{"compound": "Be3CdSeTe3", "space_group": "R3m", "system": "on the lattice of Be3ZnSeTe3", "method": "DFT (r2SCAN)", "mean distance to the nearest neighbour [Å]": 2.369, "mean distance from the Cd site to its 4 nearest neighbours [Å]": 2.696}
{"compound": "trigonal PtSnS4", "space_group": "No. 164", "method": "PBEsol on HSE06 bands with spin–orbit coupling", "hole mobility at 300 K (in the basal plane) [cm²/(V s)]": 13.17, "hole mobility at 300 K (along c) [cm²/(V s)]": 17.75, "hole mobility at 300 K (along the stress) [cm²/(V s)]": 13.17, "hole mobility at 300 K (across the stress, on average) [cm²/(V s)]": 15.46}
{"compound": "In5GaAs2P2Sb2", "space_group": "C2", "method": "hybrid DFT (HSE06)", "formation energy [eV/atom]": -0.28}
{"compound": "Cu2CaCl4", "space_group": "P-42m", "method": "GFN1-xTB (tight binding)", "lowest optical phonon at the zone centre (negative if imaginary) [cm⁻¹]": 45.12}
{"compound": "trigonal AgYTe2", "space_group": "No. 164", "method": "DFT (PBEsol)", "elastic constant C33 [GPa]": 97.83, "elastic constant C44 [GPa]": 23.33, "Poisson's ratio (Hill average)": 0.326, "longitudinal speed of sound in a polycrystal [km/s]": 3.586, "transverse speed of sound in a polycrystal [km/s]": 1.822, "elastic Debye temperature [K]": 202.0}
{"compound": "Hf3ZrB2S2", "space_group": "P3m1", "method": "MACE-MPA-0 (machine-learned potential)", "shear modulus (Hill average) [GPa]": 107.2, "Young's modulus (Hill average) [GPa]": 262.9, "elastic constant C11 [GPa]": 313.5, "elastic constant C12 [GPa]": 102.1, "elastic constant C13 [GPa]": 86.24, "elastic constant C33 [GPa]": 268.6}
{"compound": "tetragonal SnCd2GeN4", "space_group": "No. 82", "system": "keeping the Zn2SnGeN4 lattice", "method": "DFT (r2SCAN)", "theoretical smallest direct gap [eV]": 1.056}
{"compound": "tetragonal In2Mg6O", "space_group": "No. 123", "method": "MACE-MPA-0 (machine-learned potential)", "bulk modulus [GPa]": 45}
{"compound": "orthorhombic HfB", "space_group": "No. 63", "method": "AM05", "density of states within about 0.2 eV of the Fermi level [states/eV per atom]": 0.534, "mean Fermi velocity [10⁵ m/s]": 4.198}
{"compound": "SnHg2Zn2Te5", "space_group": "R3m", "method": "hybrid DFT (HSE06)", "theoretical band gap [eV]": 0.75}
{"compound": "tetragonal Zn3Be2S4Se", "space_group": "No. 119", "method": "DFT (r2SCAN)", "static dielectric constant": 8.2}
{"compound": "tetragonal Al2ZnPtSr", "space_group": "No. 107", "method": "HSEsol+SOC", "density of states within about 0.2 eV of the Fermi level [states/eV per atom]": 0.442}
{"compound": "orthorhombic Al9Nb2Ti", "space_group": "No. 69", "system": "at 10 GPa", "method": "r²SCAN+SOC", "volume [Å³/atom]": 14.7}
{"compound": "tetragonal NiPdIn2", "space_group": "No. 123", "system": "keeping the Mg2PdNi lattice", "method": "SCAN", "net magnetic moment [μB/atom]": 0.00}
{"compound": "RaIn2Br6", "space_group": "R3", "method": "r²SCAN+D3(BJ)", "formation energy [eV/atom]": -1.55}
{"compound": "cubic IrHf2Mg", "space_group": "No. 225", "method": "DFT (PBEsol)", "volume [Å³/atom]": 18.2}
{"compound": "HgSnAs2", "space_group": "I-42d", "method": "mBEEF", "theoretical band gap [eV]": 0.00}
{"compound": "ScCuRhSi2", "space_group": "F222", "method": "LAK", "theoretical band gap [eV]": 0.00}
{"compound": "cubic InAg2Hf", "space_group": "No. 216", "method": "DFT (PBEsol)", "formation energy [eV/atom]": -0.02}
{"compound": "tetragonal PdBaSiGe2", "space_group": "No. 107", "system": "ε_biax = +1% in the (100) plane", "method": "MACE-MPA-0 (machine-learned potential)", "energy relative to the unstrained cell [meV/atom]": 1.554, "mean in-plane stress, positive in tension [GPa]": 1.133}
{"compound": "orthorhombic SrGe4Se2S3", "space_group": "No. 71", "method": "PET-OMAD-S (machine-learned potential)", "remark": "without LO-TO splitting", "highest zone-center phonon frequency [cm-1]": 311}
{"compound": "rhombohedral Ru3Ni2", "space_group": "No. 166", "system": "keeping the Ni2Cu3 lattice", "method": "DFT (r2SCAN)", "remark": "without LO-TO splitting", "highest zone-center phonon frequency [cm-1]": 329}
{"compound": "tetragonal PdLa2Mg2", "space_group": "No. 139", "system": "ε_biax = -1.5% in the (001) plane", "method": "DFT (r2SCAN)", "strain normal to the (001) plane [%]": 1.497}
{"compound": "cubic Cu3Ta", "space_group": "No. 221", "system": "keeping the VCu3 lattice", "method": "r²SCAN+SOC", "density of states within about 0.2 eV of the Fermi level [states/eV per atom]": 1.278}
{"compound": "monoclinic PtSnZrS4Se2", "space_group": "No. 8", "method": "DFT (LDA)", "hole mass (harmonic mean over directions) [m_e]": 0.431}
{"compound": "trigonal Nb3TiC2", "space_group": "No. 156", "method": "hybrid DFT (HSE06)", "volume [Å³/atom]": 13.6}
{"compound": "MoNi5", "space_group": "Cmmm", "system": "at 4 GPa", "method": "PET-OMAD-S (machine-learned potential)", "volume [Å³/atom]": 10.9}
{"compound": "tetragonal Be4CsAs3", "space_group": "No. 123", "method": "SCAN+rVV10", "mean electron effective mass [m_e]": 0.36}
{"compound": "CsRbAu2Te2Se4", "space_group": "C2", "system": "-0.5% uniaxial strain along [100]", "method": "hybrid DFT (HSE06)", "theoretical smallest direct gap [eV]": 2.032}
{"compound": "InGaAl4P2As4", "space_group": "Cm", "system": "+1% biaxial strain in the (100) plane", "method": "DFT (r2SCAN)", "longest distance from In to its first shell of neighbours [Å]": 2.627, "strain normal to the (100) plane [%]": -0.491}
{"compound": "B2 RuV", "space_group": "No. 221", "system": "under biaxial strain of +3% in the (110) plane, other dimensions fixed", "method": "r²SCAN+rVV10", "density of states within about 0.2 eV of the Fermi level [states/eV per atom]": 1.701, "mean Fermi velocity [10⁵ m/s]": 2.862, "energy relative to the unstrained cell [meV/atom]": 40.75, "mean in-plane stress, positive in tension [GPa]": 15.74}
{"compound": "β-cristobalite SiO2", "space_group": "I-42d", "system": "+4.5% shear strain between [110] and [001]", "experimental value": "unstrained SiO2 (P42/mnm): optical gap = 8.75 eV (single crystal, 290 K, optical absorption threshold)", "method": "hybrid DFT (HSE06)", "theoretical smallest direct gap [eV]": 7.515, "energy relative to the unstrained cell [meV/atom]": 2.619, "shear stress [GPa]": 1.336}